DFT results

Compound	Space group	System	Method	Remark	Magnetic moment [μB per atom]	observed
MnPdNi2	P4/mmm	-	WC	-	1.21	-
tetragonal Co2MgMn	P4/mmm, #123	-1.5% equibiaxial strain in (001)	DFT-HSE06	doubtful: it relaxed to a cell whose proportions differ from the given one's by over 8%	1.91	-
cubic AuCo4Sc	F-43m, #216	-	DFT-r2SCAN	-	1.06	-
orthorhombic Co2MnPb3	Cmmm, #65	-	DFT-PBEsol	-	0.67	-
trigonal CoCu2In2	P3m1, #156	-	BLYP	doubtful	0.17	-
L12 Ni3Co	Pm-3m	-	r2SCAN+rVV10	doubtful: the cells may be in different spin or electronic states, so their differences needn't come from the stated change	1.03	Ni3Co (alloy, Fm-3m): saturation moment per atom = 0.9625 μB (magnetic induction)
monoclinic CrMo2Na3O6	C2/m, #12	-	DFT-r2SCAN	not the ground state	0.25	-
trigonal CuIO6Sr	P312, #149	under uniaxial strain of +1.5% in the [1-100] direction	AM05	-	0.00	-
tetragonal RbSe2V	I-4m2, #119	-	DFT-PBEsol	-	0.50	-
orthorhombic As2BaMnOTi	Pmmm, #47	-	DFT-r2SCAN	-	0.59	-
Co2Cu5Ni	P2/m	-	DFT-PBEsol	-	0.39	-
Fr2MoOBr5	I4mm	on the lattice of Fr2MoOCl5	DFT-HSE06	-	0.11	-
hexagonal MoNiRh	P63/mmc, #194	-	DFT-HSE06	-	0.52	-
orthorhombic Fe3Mn2	Fmmm, #69	-	DFT (LDA)	-	1.69	-
rhombohedral Mn3Mo2Si	R-3m, #166	-	DFT-r2SCAN	-	0.85	-
tetragonal Bi2Co2TiV	P-4m2, #115	-	DFT-PBEsol	-	0.17	-